Simulation summary

## Sr in a 4 nm thick Ga₁₈In₁₈N₃₆ layer
VASP (PBE+U) results
transition level referenced to the VBM: 0.7751 eV
log10 of the nonradiative SRH lifetime: -8.89 s
internal quantum efficiency at 1000 A/cm²: 12.9 %

## TlCuO (C2/m)
r²SCAN+rVV10 results
total magnetic moment per atom: 0.00 μ_B/atom

## AgCuBr₂ (I-42d), ion: Ag, by: vacancy
the learned potential PET-MAD (on structures that it relaxed and DFT didn't) results
silver vacancy migration energy Em (machine-learning interatomic potential): 0.09 eV
activation energy for silver migration in all three dimensions by the vacancy mechanism, from a machine-learned interatomic potential: 0.17 eV

## Ge: germanium with 2 N and 1 Si added, in charge state +2, structure 010c96
Our DFT code (PBEsol) results
energy change from the start: -0.66 eV

## BaLaIr₄Sn₄ (P4mm)
PBE results
ρ: 10.97 g/cm^3
ΔE vs. competing phases: 30 meV atom⁻¹
E_coh per atom: 5.30 eV per atom
density of states at the Fermi level: 0.74 per eV per atom

## delafossite-type copper tantalum nitride
r2SCAN results
calculated band-gap energy: 0.75 eV
observed: optical gap 1.5 eV (powder, diffuse reflectance)

## YCdSn (Pnma)
PBEsol results
formation energy: -0.56 eV per atom

## BaMo₂As₂ (Immm)
r2SCAN results
density of states at the Fermi level: 0.41 per eV per atom